When tetragonal NaKO (P4/nmm) is calculated with evGW0@PBEsol, the computed smallest direct gap is 4.635 eV.

We ran DFT (PBEsol) on tetragonal B2NP (P-4m2) ([001] axis strained uniaxially by -2%) and found that its computed smallest direct gap is 0.213 eV.

We ran HSE06+D3 on triclinic ICl3 (P-1) (under 6 GPa) and found that its computed smallest direct gap is 2.574 eV.

We ran rVV10 on monoclinic HgMg2I6 (C2/m) and found that its computed smallest direct gap is 1.237 eV.

When MgBe4S2Se3 (R3m) is calculated with DD-r2SCANH, the computed smallest direct gap is 5.314 eV.

When orthorhombic InSc2N3 (Immm) ((010) plane strained biaxially by +1.6%) is calculated with HSEsol, the computed smallest direct gap is 2.691 eV.

When rhombohedral ordered Cd0.6Zn0.4Se0.4Te0.6 (R3m) ((0001) plane strained biaxially by -0.75%) is calculated with LMBJ, the computed smallest direct gap is 1.486 eV.

When cubic InLaF6 (Fm-3m) ((001) plane strained biaxially by -1%) is calculated with r2SCAN meta-GGA, the computed smallest direct gap is 7.092 eV.

We ran DFT (PBEsol) on monoclinic HgSb2Te2Cl2 (C2/m) and found that its computed smallest direct gap is 0.500 eV.

When orthorhombic B3NP2 (Imm2) ([010] axis strained uniaxially by +1.5%) is calculated with PBEsol0, the computed smallest direct gap is 2.546 eV.

When hexagonal LaHBrI (P63mc) is calculated with vdW-DF3-opt1, the computed smallest direct gap is 3.315 eV.

We ran TPSSh on cubic Nb2HfO7 (Pa-3) (under 4 GPa) and found that its computed smallest direct gap is 5.029 eV.

When rhombohedral ordered In0.5Al0.5N (R3m) ((10-10) plane strained biaxially by +1.5%) is calculated with GW (G₀W₀@PBE), the computed smallest direct gap is 1.501 eV. In the lab, In0.5Al0.5N (alloy, wurtzite, P63mc) shows an optical gap of 2.56 eV (film, sputtered on sapphire, degenerate n-type 10^20-10^21 cm-3, Burstein-Moss shifted).

When rhombohedral ThLiNS (R-3m) is calculated with HSEsol+SOC, the computed smallest direct gap is 2.809 eV.

We ran DD-PBE0 on hexagonal BN (P-6m2) ([0001] axis strained uniaxially by +1.5%) and found that its computed smallest direct gap is 6.728 eV. Experimentally, BN (hexagonal (h-BN), P63/mmc) has a smallest direct gap of 6.45 eV (film, doped, 300 K, photocurrent excitation spectroscopy).

We ran DFT (PBEsol) on monoclinic Zn2SnRb2Te4 (C2/m) and found that its computed smallest direct gap is 0.821 eV.

When orthorhombic ordered Sn0.25Ge0.5Si0.25O2 (Cmmm) is calculated with r2SCAN meta-GGA, the computed smallest direct gap is 2.702 eV.

When MgLu2GeO6 (R3) (+2.4% biaxial strain in the (0001) plane) is calculated with TASK, the computed smallest direct gap is 5.798 eV.

When wurtzite-derived BeSiN2 (under 5 GPa) is calculated with HSE06 hybrid DFT, the computed smallest direct gap is 6.668 eV.

When hexagonal InGaO3 (P63/mmc) (at 3 GPa) is calculated with DFT (PBEsol), the computed smallest direct gap is 1.890 eV. Measurements on InGaO3 (β-Ga2O3 type, C2/m) at ambient pressure find a band gap of 3.3 eV (approximate).

We ran PBEsol+D3(BJ) on MgHgZn2Se4 (P-4m2) (-4.5% biaxial strain in the (001) plane) and found that its computed smallest direct gap is 0.712 eV.

When tetragonal ordered Cs0.5Rb0.5K2TeH (I4/mmm) ([110] axis strained uniaxially by -3%) is calculated with r2SCAN meta-GGA, the computed smallest direct gap is 2.771 eV.

We ran DFT (PBEsol) on rocksalt YN (Fm-3m) (under uniaxial strain of +3% in the [001] direction, other dimensions fixed) (remark: doubtful: the gap is so narrow that the bands may be crossed or inverted) and found that its computed smallest direct gap is 0.470 eV. As measured, unstrained YN (Fm-3m) has a smallest direct gap of 1.45 eV (powder, optical absorption edge).

We ran DD-RSH-CAM on rhombohedral KN3 (R-3m) (under +2.25% shear between [1-100] and [11-20]) and found that its computed smallest direct gap is 8.332 eV.

We ran DFT-LDA on hexagonal LiO (P-6m2) and found that its computed smallest direct gap is 2.186 eV. When LiO (P63/mmc) is measured, the optical gap is 3.0 eV (powder, 295 K, UV/Vis diffuse reflectance).

When PbV2O6 (C2/m) is calculated with DFT (PBEsol), the computed smallest direct gap is 2.007 eV. In experiments on PbV2O6 (Pnma), the band gap is 2.6 eV.

When rhombohedral ordered In0.25Al0.75Sb0.5As0.5 (R3m) (keeping the InGa3Sb2As2 lattice) is calculated with DFT-LDA, the computed smallest direct gap is 0.259 eV.

When cubic AuBa2P (Fm-3m) is calculated with r2SCAN meta-GGA, the computed smallest direct gap is 1.150 eV.

We ran HSE12s on cubic ordered Ge2.5Si0.5N4 (F-43m) ((111) plane strained biaxially by -0.75%) and found that its computed smallest direct gap is 3.470 eV.

When In2GaP2Sb (I-4m2) (at 1 GPa) is calculated with HSEsol, the computed smallest direct gap is 0.767 eV.

When orthorhombic ordered Mg0.25Zn0.75O (Cmmm) ([100] axis strained uniaxially by -0.8%) is calculated with WC, the computed smallest direct gap is 1.405 eV. Experiment gives Mg0.25Zn0.75O (alloy, P63mc) a band gap of 3.83 eV (film, optical absorption).

We ran r2SCAN0 on tetragonal Zn2La2AsSbO2 (P4mm) and found that its computed smallest direct gap is 1.707 eV.